{"formula": "fcc Zr", "xc": "DFT-r2SCAN", "ρ_calc [g cm⁻³]": 6.49, "ΔE vs. competing phases [meV atom⁻¹]": 70, "cohesive energy per atom [eV per atom]": 5.62, "electronic DOS g(E_F) [per eV per atom]": 1.43, "experiment": "Zr (P63/mmc): density = 6.506 g/cm³ (at STP), cohesive energy = 610 kJ/mol (heat of sublimation)"}
{"formula": "åkermanite-type Ba2CoGe2O7", "xc": "DFT-HSE06", "maximum local magnetic moment [μ_B]": 2.53, "μ_0M_s [T]": 0.00, "magnetic energy difference ΔE = E_other − E_FM (lowest-energy other order) [meV per magnetic atom]": -3, "experiment": "ordered moment = 2.81 μB (melilite type, orthorhombic Cmm2 description, single crystal, for Co, 0 K, unpolarized single-crystal neutron diffraction), saturation moment per atom = 0.2583 μB (in a saturating field, along c, 0.5 K, pulsed-field magnetization)"}
{"formula": "Sr2Fe2OSe2F2", "sg": "I4/mmm, no. 139", "case": "C interstitial defect", "xc": "DFT-r2SCAN", "E_b of one added C atom [eV]": -3.73, "relaxation volume of one C interstitial [Å³]": 17.9, "change in total magnetization of the cell upon insertion of one C atom [μ_B]": 2}
{"formula": "Cd3Se2S", "sg": "Cc, no. 9", "xc": "r2SCANh", "formation enthalpy [eV per atom]": -0.8}
{"formula": "Sr3ZnO", "sg": "Pm-3m", "xc": "DFT-r2SCAN", "ρ_calc [g cm⁻³]": 4.16, "ΔE vs. competing phases [meV atom⁻¹]": 75, "cohesive energy per atom [eV per atom]": 3.14, "electronic DOS g(E_F) [per eV per atom]": 0.74}
{"formula": "Ag3TaSe4", "sg": "P-43m", "xc": "DFT-r2SCAN", "average volume per atom [Å^3/atom]": 30}
{"formula": "ZrNb5C4", "sg": "C2/m", "case": "interstitial Si", "xc": "DFT-r2SCAN", "E_b of one added Si atom [eV]": -1.11, "relaxation volume of one Si interstitial [Å³]": 15.7, "change in total magnetization of the cell upon insertion of one Si atom [μ_B]": 0.00}
{"formula": "Al2Te5", "sg": "C2/m", "xc": "the study of doping limits (r2SCAN+rVV10, against HSE06's band edges)", "n-type doping limit below the conduction band minimum [eV]": 0.354, "E_F − E_V at the p-type doping limit [eV]": -0.24}
{"formula": "Ba24Mn7O36(AsO4)", "sg": "Imm2", "xc": "r2SCAN+U", "remark": "the magnetic order is undecided", "maximum local magnetic moment [μ_B]": 3.07, "μ_0M_s [T]": 0.02, "magnetic energy difference ΔE = E_other − E_FM (lowest-energy other order) [meV per magnetic atom]": -3}
{"formula": "(C5H9N4)(CH3O3S)·H2O", "sg": "P-1, no. 2", "xc": "r2SCAN+rVV10", "net magnetic moment μ [μB per atom]": 0.0}
{"formula": "LiNbO3-type MgTiO3", "sg": "R3c", "xc": "DFT-r2SCAN", "ρ_calc [g cm⁻³]": 3.92, "ΔE vs. competing phases [meV atom⁻¹]": 21, "cohesive energy per atom [eV per atom]": 6.20, "experiment": "MgTiO3 (geikielite, R-3): density = 3.895 g/cm³ (299 K, X-ray cell volume)"}
{"formula": "NaGdS2", "sg": "R-3m", "xc": "PBEsol, at the ground state's structure", "estimated energy separation from the Ce³⁺ 5d state to the conduction band minimum [eV]": 0.17}
{"formula": "Cu2MgSiSe3S", "sg": "Cm, no. 8", "xc": "DFT-HSE06", "calculated E_g (direct) [eV]": 2.27}
{"formula": "BaAg2Te2", "sg": "Pnma", "xc": "DFT-HSE06", "calculated E_g (direct) [eV]": 1.46, "calculated E_g^SOC [eV]": 1.29}
{"formula": "SrSc4Si5O17", "sg": "P21/m, no. 11", "xc": "r2SCAN+rVV10", "formation enthalpy [eV per atom]": -3.5}
{"formula": "HfAu2 (211)", "sg": "I4/mmm, no. 139", "xc": "DFT-PBEsol", "workfunction [eV]": 4.7}
{"formula": "Fe2Pt5 (201)", "sg": "C2/c, no. 15", "xc": "DFT-r2SCAN", "E_surf [J m⁻²]": 1.7}
{"formula": "ZrV2O7", "sg": "Pa-3, no. 205", "xc": "DFT-HSE06", "calculated energy gap [eV]": 4.1, "experiment": "optical gap = 2.05 eV (ceramic, 298 K, UV-vis absorption)"}
{"formula": "ScPt2Pb", "sg": "Fm-3m, no. 225", "xc": "DFT-r2SCAN", "formation enthalpy [eV per atom]": -0.7}
{"formula": "Mn2SbTe", "sg": "P-6m2", "xc": "DFT-r2SCAN", "remark": "the magnetic order is undecided", "net magnetic moment μ [μB per atom]": 0.0}
{"formula": "Ti6BN3 (10-3)", "sg": "P21/m, no. 11", "xc": "DFT-r2SCAN", "E_surf [J m⁻²]": 2.3}
{"formula": "La2Au", "sg": "Pnma, no. 62", "case": "neutral vacant La site", "xc": "DFT-r2SCAN", "change in net spin moment caused by a single vacancy [μ_B]": 0.00}
{"formula": "MnRhGe", "sg": "Ima2, no. 46", "xc": "DFT-r2SCAN", "modulus of rigidity (G) [GPa]": 64, "elastic modulus (E) [GPa]": 168}
{"formula": "NbSeOF7 (201)", "sg": "Pnma, no. 62", "xc": "r2SCAN+rVV10", "E_surf [J m⁻²]": 0.2}